Calculated properties

* intermetallic V2Al in Cmcm, under biaxial strain of +1% in the (010) plane: GAM electronic density of states near the Fermi level (within about 0.2 eV) 0.978 states/eV per atom, E_strain 1.363 meV per atom, mean in-plane stress σ_∥ (positive = tensile) 1.574 GPa
* InN2SZr4 in P-6m2, keeping the Zr4InC2S lattice: r²SCAN+D3(BJ)-ATM electronic density of states near the Fermi level (within about 0.2 eV) 0.406 states/eV per atom
* intermetallic Ag4Cd2InGa in Cmmm: HSE06 min. optical phonon freq. at Γ (imag. as negative) 37.32 cm^-1
* RbNaCd2P2 (rubidium sodium cadmium phosphide) in P4mm: r2SCAN average electron effective mass 0.11 mₑ
* magnesium metagermanate ilmenite: PET-OMat-S (machine-learned potential) volume 10.1 Å³/atom [experimental value: volume 9.67 Å³/atom (diffraction)]
* intermetallic MgIrGa in I4mm: HISS volume 14.8 Å³/atom
* titanium nitride (TiN) in P-6m2: PET-OMat-S (machine-learned potential) min. optical phonon freq. at Γ (imag. as negative) 501.9 cm^-1
* AlB2P2Sb in P3m1: PBEsol volume 16.6 Å³/atom
* GaIO6Pb in P312: SCAN average electron effective mass 0.49 mₑ
* Sn2Si3C3 in Pm, -0.5% biaxial strain in the (100) plane: r2SCAN electronic density of states near the Fermi level (within about 0.2 eV) 0.178 states/eV per atom, E_strain 0.402 meV per atom, mean in-plane stress σ_∥ (positive = tensile) -0.981 GPa
* SrRuP (strontium ruthenium phosphide) in P4/nmm, (001)-plane biaxial strain: -2.4%, cell clamped out of plane: HSE06 (remark: without LO-TO splitting) maximum zone-center phonon frequency (no LO-TO splitting) 396 cm^-1
* GeSi2 in Imma, at 2 GPa: r2SCAN (remark: without LO-TO splitting) maximum zone-center phonon frequency (no LO-TO splitting) 516 cm^-1
* AgAsO3 in R-3: GW (G0W0@r²SCAN) computed VBM–CBM gap 2.29 eV
* argon (Ar) in Pm-3n, at 6 GPa: RS-DDH computed VBM–CBM gap 13.34 eV [experimental value: Ar (solid) at ambient pressure: band gap 14.2 eV (ionization to conduction band bottom)]
* SrCaLi2P2 (strontium calcium lithium phosphide) in P-3m1: PET-MAD-S 1.6 (machine-learned potential) bulk modulus K 48 GPa
* CuSbS in Pmn21: PET-OMat-S (machine-learned potential) arithmetic mean of the Voigt and Reuss shear moduli 21.34 GPa, Young's modulus E in the Hill approximation 58.25 GPa, Hill-averaged Poisson ratio 0.365, polycrystalline P-wave velocity 4.073 km s⁻¹, transverse wave speed c_T in a polycrystalline solid 1.877 km s⁻¹, Debye temperature from elastic constants 232.5 K
* Pb2HgSnSe4 (lead mercury tin selenide) in R-3m: PET-OMat-S (machine-learned potential) formation energy per atom -0.39 eV/atom
* Na2Ag2TiS4 (sodium silver titanium sulfide) in C222: r2SCAN (remark: without LO-TO splitting) maximum zone-center phonon frequency (no LO-TO splitting) 412 cm^-1
* MgHg2S3 (magnesium mercury sulfide) in Cc: PET-OMat-S (machine-learned potential) formation energy per atom -0.55 eV/atom
* HI2K in P63/mmc: r2SCAN formation energy per atom -0.93 eV/atom
* VRuCoSi3 (vanadium ruthenium cobalt silicide) in R3m, under biaxial strain of -2% in the (0001) plane: N12 volume 13.5 Å³/atom
* Ba2CdB2O6 in C2/m, +3% uniaxial strain along [010]: evGW0@r²SCAN computed minimum direct band gap 5.632 eV
* Ba2CuNiO4 (barium copper nickel oxide) in C2/m, under biaxial strain of -2% in the (001) plane: SevenNet-l3i5+D3(BJ) (machine-learned potential) (remark: without LO-TO splitting) maximum zone-center phonon frequency (no LO-TO splitting) 569 cm^-1
* cubic BaPbO3 in Pm-3m: HSE06 computed VBM–CBM gap 0.00 eV
* BaO2 in C2/m, on the lattice of SrO2: DD-PBE0 computed VBM–CBM gap 4.49 eV
* CoNi3Cu2Sn2 in Fmmm: HSE06 electronic density of states near the Fermi level (within about 0.2 eV) 0.259 states/eV per atom
* PbMg4Te3Se2 in C2/m: PBEsol mean nearest-neighbour (NN) distance of tellurium for a coordination number of 6 2.996 angstrom
* Zr2Nb2SnGe (zirconium niobium tin germanide) in Cmcm: PBEsol formation energy per atom -0.58 eV/atom
* platinum digermanide (PtGe2) in Pnnm, under biaxial strain of -2% in the (001) plane: HSE06 electronic density of states near the Fermi level (within about 0.2 eV) 0.319 states/eV per atom, E_strain 12.90 meV per atom, mean in-plane stress σ_∥ (positive = tensile) -5.321 GPa
* Mg2SSe3Zn2 in Pc: HSE06 formation energy per atom -1.17 eV/atom
* In2Al2NP3 in Amm2, -4.5% biaxial strain in the (001) plane, other dimensions held: GFN1-xTB (tight binding) (remark: without LO-TO splitting) maximum zone-center phonon frequency (no LO-TO splitting) 487 cm^-1
* intermetallic Co3TlAl2 in P4/mmm: LDA electronic density of states near the Fermi level (within about 0.2 eV) 0.490 states/eV per atom, arithmetic mean of the Voigt and Reuss shear moduli 90.32 GPa, Young's modulus E in the Hill approximation 232.7 GPa, C11 309.2 GPa, C12 115.3 GPa, C13 133.9 GPa